First-principles data

We ran LDA on SrZn2AlGe (I4mm) and found that its volume is 19 Å³/atom.
When orthorhombic SiSe2 (Ibam) is calculated with r2SCAN+rVV10, the volume is 28 Å³/atom. As measured, it has a volume of 28.28 Å³/atom (diffraction).
We ran r²SCAN on InGa2PSb2 (P3m1) (at 2 GPa) and found that its volume is 27 Å³/atom.
We ran GGA-PBEsol on ScGaAl2N4 (P3m1) (at 3 GPa) and found that its volume is 11 Å³/atom.
When Sc4IrAu (P4/mmm) is calculated with TM, the volume is 20 Å³/atom.
We ran GGA-PBEsol on Ca2MoO5 (C2) (at 3 GPa) and found that its volume is 14 Å³/atom.
We ran vdW-DF3-opt2 on HfNb3S6Te2 (P3m1) and found that its volume is 22 Å³/atom.
We ran GGA-PBEsol on SmBi2O4Br (P4/mmm) and found that its volume is 17 Å³/atom. Experiment gives SmBi2O4Br (P4/mmm) a volume of 17.56 Å³/atom (diffraction).
When SrCuAgGeS3Se (P1) (at 2 GPa) is calculated with PET-OMAD-S (machine-learned potential), the volume is 20 Å³/atom.
When In3BN2P2 (P-4m2) (-1.5% biaxial strain in the (001) plane) is calculated with HSE, the volume is 16 Å³/atom.
When CaRh2TlSi (I4mm) (at 5 GPa) is calculated with r²SCAN, the volume is 19 Å³/atom.
We ran GGA-PBEsol on zinc-blende ZnSe (F-43m) (+0.5% uniaxial strain along [110]) and found that its volume is 22 Å³/atom. Experiment gives unstrained ZnSe (F-43m) a volume of 22.76 Å³/atom (diffraction).
We ran SCAN+rVV10 on VO2 (Fm-3m) and found that its volume is 9 Å³/atom. As measured, VO2 (P21/c) has a volume of 9.79 Å³/atom (diffraction).
When Hf2O (P-3m1) is calculated with HISS, the volume is 15 Å³/atom.
When NaGaAs (C2/m) (at 1.5 GPa) is calculated with PET-MAD-S 1.6 (machine-learned potential), the volume is 22 Å³/atom.
We ran HSE on InGaAl2Sb3As (Cm) and found that its volume is 29 Å³/atom.
When Mg2CdZnO4 (R3m) (+3% uniaxial strain along [0001]) is calculated with r2SCAN-L, the volume is 11 Å³/atom.
When Nb4Ru (Fmmm) is calculated with vdW-DF2, the volume is 18 Å³/atom.
When MoCl6 (P-31m) is calculated with LDA, the volume is 22 Å³/atom.
We ran HSE on Ti2Pt2Ni2InAl (P-4m2) (at 9 GPa) and found that its volume is 14 Å³/atom.
We ran rMS-RPBEl on Ta2W (I4/mmm) and found that its volume is 17 Å³/atom.
We ran rev-vdW-DF2 on N (Cmcm) (+3% uniaxial strain along [010]) (remark: doubtful: two programs disagree under rev-vdW-DF2) and found that its volume is 22 Å³/atom.
We ran r²SCAN on NaAgF4 (I4/mcm) and found that its volume is 13 Å³/atom. In the lab, NaAgF4 (I4/mcm) shows a volume of 13.50 Å³/atom (diffraction).
When Al4BSb5 (Imm2) is calculated with GGA-PBEsol, the volume is 27 Å³/atom.
When Ca3Al2As4 (C2/c) (+2.4% biaxial strain in the (010) plane) is calculated with HSE, the volume is 25 Å³/atom.
When Pd2PtTe3Se3 (R3) is calculated with r²SCAN, the volume is 23 Å³/atom.
When Cs2NaRhF6 (Fm-3m) (+3% biaxial strain in the (001) plane) is calculated with LDA, the volume is 16 Å³/atom.
When MgLa2SiO6 (I4/m) (-2.4% biaxial strain in the (001) plane) is calculated with mBEEF, the volume is 11 Å³/atom.
We ran MACE-MPA-0 (machine-learned potential) on GaInB3As5 (Cm) and found that its volume is 18 Å³/atom.
When FrLiZnTeSe (C2221) is calculated with PET-MAD-S 1.6+D3(BJ) (machine-learned potential), the volume is 29 Å³/atom.
When L13 Pt3Cu is calculated with rSCAN, the volume is 15 Å³/atom.
When Pt3S2Se2Te2 (P3m1) is calculated with r2SCAN+D3(BJ), the volume is 21 Å³/atom.